1. ordered Hf0.5Zr0.5 in R-3m, #166, (10-10)-oriented surface, 5.4 Å thick film: DFT-PBEsol density of states within about 0.2 eV of the Fermi energy 1.313 states/eV per atom
2. WHfS2Se2 in Pm: PBE+D3(BJ) density of states within about 0.4 eV of the Fermi energy 0.541 states/eV per atom
3. In2GaAl3As6 (indium gallium aluminum arsenide) in C2/m, #12: DFT-r2SCAN volume per atom 20.1 Å3/atom
4. ordered W0.5Mo0.5S2 in P-6m2, #187, neutral Li interstitial (Li_i), 24-atom supercell, referenced to the pure elements: optB86b-vdW (remark: doubtful: it includes the strain energy of another functional's geometry) formation energy -0.34 eV
5. Hf2ZrSnS8 in C2/m: DFT-PBE volume per atom 23.9 Å3/atom
6. SrAg2Si2 (strontium silver silicide) in I4/mmm, #139, neutral Si monovacancy (V_Si), 25-atom host supercell: r2SCAN+SOC density of states within about 0.4 eV of the Fermi energy 0.332 states/eV per atom
7. C2SiTi in P3m1, #156: DFT (LDA) (remark: doubtful: it includes the strain energy of another functional's geometry) formation energy from the elements -0.14 eV/atom
8. CaCd2P2 (calcium cadmium phosphide) in P-3m1, #164, (11-20)-oriented surface, 4.3 Å thick film: PBE0@PBE electron affinity 2.96 eV
9. ordered Sr0.6Ca0.4O in C2/m, #12, neutral Sr monovacancy (V_Sr) (site 1 of 2), 30-atom host supercell: RPBE M_tot per cell 1.999 μB, largest single-site spin moment (m_max) 0.267 μB
10. Sn2S3Se in Imm2, N substituting for S (site 3 of 3), 1 in 12: DFT (LDA) (remark: doubtful: it includes the strain energy of another functional's geometry) substitution energy E_sub 2.46 eV
11. matlockite-type BrFPb, Te at the Br position (Te_Br), 1-in-8 replacement: DFT-PBEsol substitution energy E_sub 2.76 eV
12. ordered InAs0.6Sb0.4 in I-4m2, #119, (100)-oriented surface, 8.9 Å thick film: PET-OMAD-S (machine-learned potential) surface energy 0.46 J m⁻²
13. L10 PdPt, (101)-oriented surface, 11.4 Å thick film: DFT-PBE density of states within about 0.2 eV of the Fermi energy 2.036 states/eV per atom
14. O2Si in C222_1, #20, (110)-oriented surface, 4.4 Å thick film: DFT-PBEsol (remark: doubtful: it includes the strain energy of another functional's geometry) surface energy 0.56 J m⁻²; vs experiment: O2Si (amorphous): mean surface energy = 0.26 J/m² (296 K, total surface energy (enthalpy), heat of solution)
15. CuI2O2Sr2, La at the Sr position (La_Sr) in a sheet, x_La = 25%: DFT-r2SCAN density of states within about 0.4 eV of the Fermi energy 0.092 states/eV per atom
16. Bi2O2Se in I4/mmm, #139, (101)-oriented surface, 3.7 Å thick film: DFT-PBE electron affinity 3.29 eV
17. chalcopyrite As2CdSi, (110)-oriented surface, 4.2 Å thick film: DFT-PBE mean distance to the closest neighbouring atom 2.388 angstrom, z_max − z_min of the slab's atomic positions 3.347 angstrom, minimum distance between any two atoms 2.302 angstrom
18. zinc-blende AsGa, (110)-oriented surface, 10.0 Å thick film: DFT-HSE06 valence band maximum below the vacuum level 5.32 eV; vs experiment: ionisation energy = 5.56 eV ((110) face)
19. Sc5InN6 in C2/m, neutral N vacancy (next to 2 In and 4 Sc), 36-atom cell: DFT-PBEsol calculated HOMO-LUMO energy gap ΔE_HL 0.000 eV
20. Y2Sc5N7 (yttrium scandium nitride) in R-3m, #166: DFT (LDA) (remark: doubtful: it includes the strain energy of another functional's geometry) formation energy from the elements -2.20 eV/atom
21. Al2AsGaP2 in Imm2, #44: MACE-MPA-0+D3(BJ) (machine-learned potential) shear modulus (VRH average) 41.33 GPa, Young's modulus (Voigt–Reuss–Hill average) 108.0 GPa, energy relative to the composition-weighted average of GaAl2P3 and GaAl2As3 in their Imm2 forms -2.630 meV atom⁻¹
22. wurtzite BP in P6_3mc, #186, (10-10)-oriented surface, 11.1 Å thick film: HSE06@PBE calculated energy band gap 1.31 eV; vs experiment: bulk BP (adamantine, F-43m): band gap = 2.0 eV (300 K)
23. SnSi3C4 in P3m1, (11-20) surface, 6.4 Å film: DFT-PBE electron affinity 4.48 eV
24. MgS in P63mc, Br substituting for S (site 4 of 4), 1 in 24: DFT-PBE calculated largest E_g near the Fermi energy 3.133 eV, calculated HOMO-LUMO energy gap ΔE_HL 0.000 eV
25. CLaLuO in R3m, #160: DFT-PBEsol formation energy from the elements -1.60 eV/atom
26. ordered W0.5Mo0.5Se2 in C2/m, #12: rev-vdW-DF2 m_h* (harmonic average over directions) 0.969 m0
27. CaPd2Si2 (calcium palladium silicide) in I4/mmm, #139, (100)-oriented surface, 4.2 Å thick film: DFT-r2SCAN (remark: doubtful: it includes the strain energy of another functional's geometry) surface energy 1.26 J m⁻²
28. NaBiS2 (sodium bismuth sulfide), film with its surfaces parallel to the (11-20) planes, slab thickness ca. 8 Å, Miller indices {110} in the underlying cubic lattice, Y substitution at the outermost Bi positions: DFT-HSE06 calculated minimum direct band gap 3.568 eV
29. AsGaInN in P3m1, #156, (11-20)-oriented surface, 3.8 Å thick film: revPBE valence band maximum below the vacuum level 5.25 eV
30. ordered Ga0.5Al0.5P in R3m, #160, neutral P monovacancy (V_P) (next to 3 Ga and 1 P), 28-atom supercell, referenced to the pure elements: PET-OMat-S (machine-learned potential) formation energy 2.15 eV
31. BaMn2P2 (barium manganese phosphide) in I4/mmm, #139, (101)-oriented surface, 7.2 Å thick film: DFT-r2SCAN calculated energy band gap 0.00 eV
32. ordered In0.6Ga0.4P0.8As0.2 in R3m, #160: PET-OMat-S (machine-learned potential) shear modulus (VRH average) 34.16 GPa, Young's modulus (Voigt–Reuss–Hill average) 86.25 GPa, elastic constant C11 110.2 GPa, elastic constant C12 37.85 GPa, elastic constant C13 30.53 GPa, elastic constant C33 126.9 GPa